DFT results

r2SCAN+rVV10 run on Ba2YInSe5 (Cmc21) finished: atomic volume = 29.7 Å³ per atom [lab value: volume 29.37 Å³/atom (153 K, diffraction)]